First-principles data

As1 Mo1 P1 Ta1 (Imm2, No. 44) by r2SCAN → formation energy -0.64 eV/atom
Mg1 Pd5 Zn2 (I4/mmm, No. 139) by LDA → density of states within about 0.2 eV of the Fermi energy 0.190 states/eV per atom
Pt3 Ta1 (Pm-3m, No. 221), (110) plane strained biaxially by +2% by TM → mean atomic volume 15.8 A^3/atom; vs observed: unstrained Pt3 Ta1 (Pmmn): volume = 15.39 Å³/atom (diffraction)
Rh4Ni3PtGe4 (P-43m), at 6 GPa by r2SCAN → density of states within about 0.4 eV of the Fermi energy 0.419 states/eV per atom
C1 Cl1 F3 (Cmc2$_1$, No. 36), at 4 GPa by HSE06+D3 → mean atomic volume 13.1 A^3/atom
C$_8$H$_6$O$_4$ (P-1, No. 2), at 4 GPa by rVV10 → computed band-gap energy 2.35 eV
MnPtCu2 (P4/mmm), at 5 GPa by mTASK → net magnetization 1.19 μB per atom
Al3 As3 Ga4 N4 (Imm2, No. 44) by PBEsol (remark: without LO-TO splitting) → highest Γ-point phonon frequency 608 cm^-1
C1 Se2 (P4$_2$/mnm, No. 136), at 4 GPa by LDA (remark: doubtful) → m$_h$* (harmonic average over directions) 0.501 m_0
Ga2 Se1 Ti6 (Fm-3m, No. 225) by PBEsol → formation energy -0.34 eV/atom
O4 Sb2 Sr1 (R-3m, No. 166) by PET-MAD-S 1.6+D3(BJ) (machine-learned potential) → mean atomic volume 18.0 A^3/atom
C$_{16}$H$_{12}$N$_8$Te$_2$ (P-1, No. 2) by SCAN0 → computed band-gap energy 3.65 eV
C1 La1 N2 O2 Y1 (P3m1, No. 156) by SevenNet-0 (machine-learned potential) → formation energy -2.19 eV/atom
As4 Re1 Rh3 (Pm, No. 6), (001) plane strained biaxially by +2%, remaining dimensions unchanged by HSEsol → computed band-gap energy 0.00 eV
O4 Ti1 W1 (Pnna, No. 52) by PBEsol → density of states within about 0.4 eV of the Fermi energy 0.412 states/eV per atom
ordered CuS$_{0.5}$Te$_{0.5}$ (R3m, No. 160) by SevenNet-l3i5 (machine-learned potential) → mean atomic volume 21.1 A^3/atom
kesterite Cu$_2$CdSnSe$_4$ by r2SCAN → mean atomic volume 24.6 A^3/atom; vs observed: Cu2CdSnSe4 (I-42m): volume = 24.26 Å³/atom (diffraction)
Cr1 O8 Rb1 Se2 (P-3, No. 147), two-up, one-down spin sequence by PBE0-1/3 → computed band-gap energy 6.72 eV
B2 Fe3 Pu1 (P6/mmm, No. 191) by MACE-MPA-0 (machine-learned potential) → mean atomic volume 11.1 A^3/atom
Bi1 La1 O4 (C2/c, No. 15), ε_[010] = +0.5%, uniaxial by HSE06 → lattice parameter a 7.424 Å, length of lattice vector b 11.64 Å, c 5.304 Å, mass density 7.730 g/cc, mean nearest-neighbor separation 2.099 Å, shortest Bi nearest-neighbour distance 2.018 Å
Ag2 Au1 Sn3 (P6$_3$/mmc, No. 194) by MS2 → computed band-gap energy 0.00 eV
C5H3ClN2O2 (P1), at 8 GPa by CAM-B3LYP → computed band-gap energy 6.09 eV
Tl2Ga2S3Te (Pm) by r2SCAN → average distance from the Tl site to its first coordination shell 2.903 Å
MnCo7 (P-6m2) by MEAM (force field) (remark: without LO-TO splitting) → highest Γ-point phonon frequency 266 cm^-1
Y2Pt10Cd3Ga (Amm2) by PBEsol → mean atomic volume 16.6 A^3/atom
Co1 Pd7 (I4/mmm, No. 139) by PBEsol+DMFT (remark: not the ground state) → maximum dynamically screened moment of a d shell in the paramagnetic state 1.945 μ_B, largest instantaneous d-electron local moment 2.023 μ_B
Cu1 Ge2 (C2/m, No. 12) by PBEsol → mass density 7.190 g/cc, mean nearest-neighbor separation 2.513 Å, lattice parameter a 9.178 Å, length of lattice vector b 3.727 Å, c 6.876 Å, lattice angle β of the conventional cell 124.9 degrees
O2 Te1 Yb2 (P-3m1, No. 164), at 3 GPa by r2SCAN-L → effective mass of electrons 0.38 m_0
Al3 Au1 Ti4 (P4/mmm, No. 123) by SevenNet-l3i5 (machine-learned potential) → Hill-averaged shear modulus G$_H$ 39.16 GPa, Hill-averaged Young's modulus 105.2 GPa, single-crystal elastic constant C11 146.8 GPa, single-crystal elastic constant C12 83.46 GPa, single-crystal elastic constant C13 99.35 GPa, single-crystal elastic constant C33 156.6 GPa
ordered In$_{0.2}$Sc$_{0.8}$N (I4/m, No. 87), (001) plane strained biaxially by +1.5%, remaining dimensions unchanged by optB88-vdW → computed minimum direct energy gap 1.560 eV
Ag1 Gd1 S2 (R-3m, No. 166) by PBEsol → bulk elastic modulus 77 GPa
I2 Yb1 (Pnnm, No. 58) by MS2 → energy at which optical absorption first reaches 10 per micrometre 4.861 eV, reflectivity at 589 nm 12.08 %, refractive index at 589 nm 2.065, extinction coefficient κ (λ = 589 nm) 0.000, refractive index at 193 nm 2.281, extinction coefficient κ (λ = 193 nm) 1.615